Calculated properties

Hf2CoCuSn2 [I-42d] was studied in r2SCAN, where its calculated band gap equals 0.41 eV.
Within r2SCAN, Nb2VC2 [R-3m] is found to have an atomic volume of 12.0 A^3/atom.
Within PBE0, CaZnF4 [I4_1/a] is found to have an atomic volume of 13.0 A^3/atom. When it is measured, the volume is 13.00 Å³/atom (diffraction).
Within r2SCAN, the (013) surface plane of ZrCoCu [Imma] is found to have a work function φ of 3.97 eV.
Within r2SCAN, SrAu2SnS4 [I222] is found to have an atomic volume of 25.8 A^3/atom.
Within r2SCAN+rVV10, In16Nb15TcO48 [R3] (spin-unpolarized) is found to have a D_calc of 5.45 g/cc and a cohesive energy per atom of 5.85 eV per atom.
Ag8Al7BO16 [P-3m1] was studied in HSE06, where its calculated SOC-corrected band gap equals 2.60 eV, its D_calc equals 6.38 g/cc and its ΔE vs. competing phases equals 138 meV per atom.
The (114) surface plane of LaPd2Cu [I4/mmm] (same facet, different termination) was studied in r2SCAN, where its γ_surf equals 1.02 J/m^2.
Ba2CoF6 [I4/mmm] was studied in r2SCAN+U, where its D_calc equals 5.46 g/cc and its ΔE vs. competing phases equals 7 meV per atom.
TiSCl [Pmmn] was studied in r2SCAN+rVV10, where its D_calc equals 3.17 g/cc and its cohesive energy per atom equals 4.87 eV per atom.
Within r2SCAN (on a learned potential's structures, which DFT didn't relax again where its forces were small, with any size correction from that potential's own relaxations), YIn(AsO4)2 [I-4m2] is found to have a 3D migration barrier of interstitial H of 0.633 eV.
CaMn2F6 [P42/mnm] was studied in r2SCAN+rVV10, where its atomic volume equals 13.8 A^3/atom.
YPu3O8 [R-3m] was studied in r2SCAN, where its atomic volume equals 12.9 A^3/atom.
Within r2SCAN, the (103) surface plane of CaDyNi4P4 [P4/mmm] is found to have an adsorption energy E_ads of H at the r2SCAN level of 0.14 eV, an adsorption energy E_ads of S at the r2SCAN level of -1.519 eV and a hydrogen adsorption energy minus sulfur adsorption energy with the r2SCAN meta-GGA functional of 1.66 eV.
An As-on-Se substitution in ordered Mg0.8Cd0.2Se [P3m1] was studied in r2SCAN+rVV10, against HSE06's band edges, where its donor transition level below the conduction band minimum equals 2.24 eV, its acceptor level above the VBM equals 1.03 eV and its depth of the deepest CTL from the closest band edge equals 1.03 eV.
Within r2SCAN, CaMgPb [Pnma] is found to have a bulk elastic modulus of 41 GPa.
Within r2SCAN, the (110) surface of Zr5Ge4 [P41212] is found to have an adsorption energy E_ads of F at the r2SCAN level of -2.865 eV.
Within r2SCAN+rVV10, Y2Ge2O7 [P21/c] is found to have a D_calc of 4.79 g/cc, a ΔE vs. competing phases of 91 meV per atom and a cohesive energy per atom of 6.18 eV per atom.
Zn2SnGeP4 [I-4] was studied in a search for surface states (r2SCAN) (remark: may differ on a face or cut of like energy), where its calculated extent of unoccupied surface states into the band gap equals 0.68 eV, its calculated in-gap extent of occupied surface states above the bulk VBM equals 0.00 eV and its calculated portion of the bandgap spanned by surface states equals 0.68 eV.
The (130) surface of Hf4GaC2 [Cmcm] was studied in r2SCAN, where its work function φ equals 3.91 eV.
Within r2SCAN, Sc8ZrN6 [C2/m] is found to have a bulk elastic modulus of 142 GPa.
Ti3GaH [Pm-3m] was studied in r2SCAN, where its bulk elastic modulus equals 133 GPa.
Within r2SCAN, Ca7Bi3N2 [Cmmm] is found to have an elongation of the equilibrium crystal habit of 1.11, an equilibrium morphology flatness of 3.102, a percentage area of the main crystallographic form in the equilibrium habit of 63 %, a weighted surface energy γ̄ (Wulff shape) of 0.45 J/m^2, an E_form (5 nm NP) of -0.990 eV per atom and a Wulff shape sphericity Ψ of 0.72.
GdCo2Ni2B [Cmm2] was studied in r2SCAN, where its formation energy equals -0.28 eV per atom.